Simulation summary

compound, symmetry, system, method, remark, calculated band gap [eV], experimental value
rock-salt ZrN, -, uniaxially strained by -1.6% along [001], PBEsol, -, 0.00, "unstrained ZrN (NaCl type, Fm-3m): band gap = 0 eV (a metal, no gap)"
Sb2Te3, R-3m, uniaxially strained by +1.5% along [11-20], HSE06, -, 0.00, unstrained Sb2Te3 (R-3m): band gap = 0.3 eV (300 K)
antifluorite K2Te, -, -, r2SCAN, -, 2.60, -
Ni3HgC, Pm-3m, -, revPBE, -, 0.00, -
Mg2Zn3Te5, R3m, -, PBEsol, -, 1.36, -
CoAl, P63/mmc, "spin-polarized, FM", PBEsol, -, 0.00, "CoAl (Pm-3m): band gap = 0 eV (metallic, no gap)"
SiGe11, P3m1, -, GFN1-xTB (tight binding), -, 0.00, -
ordered W0.5Mo0.5O3, P21, "[010] axis strained by +3%, remaining dimensions unchanged", PBE, -, 1.43, -
La5YO9, P3m1, (0001) in-plane biaxial strain of +2.4%, PBE0@PBE, -, 6.33, -
B1 ScSe, -, uniaxially strained by +1.6% along [111], PBE, -, 0.00, -
MgZn5O6, P3m1, (0001) in-plane biaxial strain of -1%, PBE, -, 1.22, -
Zn2SSe, F-43m, -, HSE06@PBE, -, 2.67, -
Ba2TiSnO6, P4/mmm, (001) in-plane biaxial strain of +1.6%, optB88-vdW, -, 2.03, -
Ga2AlP3, P3m1, -, HSE06@PBE, -, 2.17, -
Li2TaNbO6, R-3, -, PBE0@PBE, -, 5.50, -
CoBi2O6, P42/mnm, in the unit cell of CoSb2O6, rSCAN, -, 0.00, -
WSeTe, -, "sheet, +1.2% biaxial strain in its plane", HSE06@PBE, -, 1.56, -
vacancy-ordered double perovskite Cs2PtI6, -, (001) in-plane biaxial strain of -1.2%, GLLB-SC, -, 0.99, "unstrained Cs2PtI6 (Fm-3m): optical gap = 1.3 eV (powder, UV-vis-NIR with integrating sphere)"
tetragonal GeO2, -, (001) in-plane biaxial strain of +2.4%, GW (G0W0@PBE), -, 3.38, "unstrained GeO2 (rutile, P42/mnm): band gap = 4.68 eV (10 K, optical absorption)"
SrZnTe2, P3m1, at 0.5 GPa, HSE06@PBE, -, 1.39, -
Al2PAs, R3m, "-3.6% biaxial strain in the (11-20) plane, other dimensions held", PBE+D4, -, 1.00, -
CoCu, C2/m, "[100] axis strained by +1.6%, remaining dimensions unchanged", PBE, -, 0.00, -
GeS, Cmcm, -, HSE06@PBE, -, 0.85, "GeS (orthorhombic, Pnma): band gap = 1.8 eV"
chalcopyrite CuGaSe2, -, (001) in-plane biaxial strain of -0.8%, PBEsol, doubtful: the gap is so narrow that the bands may be crossed or inverted, 0.14, "unstrained CuGaSe2 (chalcopyrite, I-42d): band gap = 1.67 eV (direct)"